Simulation summary

When Ta6PdAu in P4/mmm, no. 123 is calculated with PET-OMAD-S (machine-learned potential), the atomic volume is 17 Å^3/atom.
When Al2GeO in I-42d, no. 122 is calculated with DFT (r2SCAN), the atomic volume is 16 Å^3/atom.
We ran PET-OMAD-S (machine-learned potential) on ZrTiPd2Si4 in Pm, no. 6 and found that its atomic volume is 15 Å^3/atom.
We ran PET-OMAD-S (machine-learned potential) on Li2HgSiSeTe3 in P1, no. 1 and found that its atomic volume is 29 Å^3/atom.
We ran DFT (r2SCAN) on Zr2CoNiSi2 in C2/m, no. 12 and found that its atomic volume is 15 Å^3/atom.
We ran hybrid DFT (HSE06) on SrTaBiO6 in P312 and found that its atomic volume is 15 Å^3/atom.
When TaNb5Mo6 in Immm, no. 71 (+3% biaxial strain parallel to (100)) is calculated with SevenNet-0 (machine-learned potential), the atomic volume is 17 Å^3/atom.
We ran DFT (r2SCAN) on Ag2AsOF5 in Imm2, no. 44 and found that its atomic volume is 17 Å^3/atom.
We ran DFT-PBEsol on ScGaN2 in P3m1, no. 156 (at 6 GPa) and found that its atomic volume is 12 Å^3/atom.
We ran rVV10 on VSn2PtSe8 in P3m1, no. 156 (+0.8% uniaxial deformation along [0001]) and found that its atomic volume is 24 Å^3/atom.
We ran DFT (LDA) on CoCuSn in I4mm, no. 107 (at 8 GPa) and found that its atomic volume is 13 Å^3/atom.
We ran SevenNet-l3i5 (machine-learned potential) on LiVTe2 in P63/mmc, no. 194 and found that its atomic volume is 23 Å^3/atom.
When Nb2WReTe8 in Pmm2, no. 25 is calculated with rVV10, the atomic volume is 27 Å^3/atom.
When Ir4Rh5Ni in P4/mmm, no. 123 (-1.5% uniaxial deformation along [001]) is calculated with DFT-PBEsol, the atomic volume is 13 Å^3/atom.
When Ge3SeTe2 in Pmmn is calculated with DFT (r2SCAN), the atomic volume is 26 Å^3/atom.
When lithium orthovanadate (Li3VO4) in P2/c, no. 13 (-3% uniaxial deformation along [010]) is calculated with DFT-PBEsol, the atomic volume is 8 Å^3/atom. In the lab, unstrained Li3VO4 (Pmn21) shows a volume of 10.65 Å³/atom (diffraction).
We ran r2SCAN+D3(BJ) on Ti2WMoC4 in C2/m and found that its atomic volume is 10 Å^3/atom.
When C7H4F2Se in P21/m (at 1 GPa) is calculated with r2SCAN+D3(BJ) (remark: doubtful: the cell isn't fully relaxed), the atomic volume is 12 Å^3/atom.
We ran WC on Al4N2PSb in Amm2, no. 38 and found that its atomic volume is 16 Å^3/atom.
When tungsten diarsenide (WAs2) in I4/mcm, no. 140 is calculated with SevenNet-l3i5 (machine-learned potential), the atomic volume is 17 Å^3/atom.
We ran DFT-PBEsol on W2Mo2CrC5 in Amm2 and found that its atomic volume is 10 Å^3/atom.
When AgAlO2 in Pna21 is calculated with DFT (r2SCAN), the atomic volume is 13 Å^3/atom. Measurements on it find a volume of 12.73 Å³/atom (diffraction).
We ran DFT (r2SCAN) on perovskite KZnF3 in Pm-3m and found that its atomic volume is 13 Å^3/atom. As measured, it has a volume of 13.29 Å³/atom (diffraction).
We ran DFT-PBEsol on In4NP2As in P3m1, no. 156 and found that its atomic volume is 23 Å^3/atom.
We ran DFT-PBEsol on Bi4Ti3O12 in I4/mmm and found that its atomic volume is 12 Å^3/atom. In the lab, Bi4Ti3O12 (Fmmm) shows a volume of 12.97 Å³/atom (diffraction).
We ran DFT-PBEsol on Ir6LiAl5 in Cmmm, no. 65 (+1% uniaxial deformation along [001]) and found that its atomic volume is 13 Å^3/atom.
When C14H30Cl2N4O8 in P1, no. 1 (at 4 GPa) is calculated with PET-MAD-S 1.6+D3(BJ) (machine-learned potential), the atomic volume is 7 Å^3/atom. In the lab, C14H30Cl2N4O8 (P1) at ambient pressure shows a volume of 8.63 Å³/atom (293 K, diffraction).
We ran r2SCAN+rVV10 on manganese triiodide (MnI3) in P63/mcm, no. 193 (magnetic configuration: parallel) and found that its atomic volume is 35 Å^3/atom.
We ran PET-OMat-S (machine-learned potential) on Sr12Si3GeO4 in Pm, no. 6 (+3% uniaxial deformation along [001]) and found that its atomic volume is 27 Å^3/atom.
When Sr2LaFe3O9 in P-3m1, no. 164 (-0.5% biaxial strain parallel to (0001)) is calculated with DFT-PBEsol, the atomic volume is 11 Å^3/atom.
When NiFe2Se4 in C2/m, no. 12 (-0.75% biaxial strain parallel to (001)) is calculated with PET-OMat-S (machine-learned potential), the atomic volume is 16 Å^3/atom.
When NbW2B6 in R-3m, no. 166 is calculated with PET-OMat-S (machine-learned potential), the atomic volume is 9 Å^3/atom.